Experiment gives unstrained MnGa2S4 (I-4) a band gap of 3.47 eV (single crystal, in the basal plane, spectroscopic ellipsometry). Calculations on defect chalcopyrite manganese thiogallate (-1.5% isotropic strain within the (001) plane) with PBEsol+DMFT yield a theoretical band gap of 2.85 eV.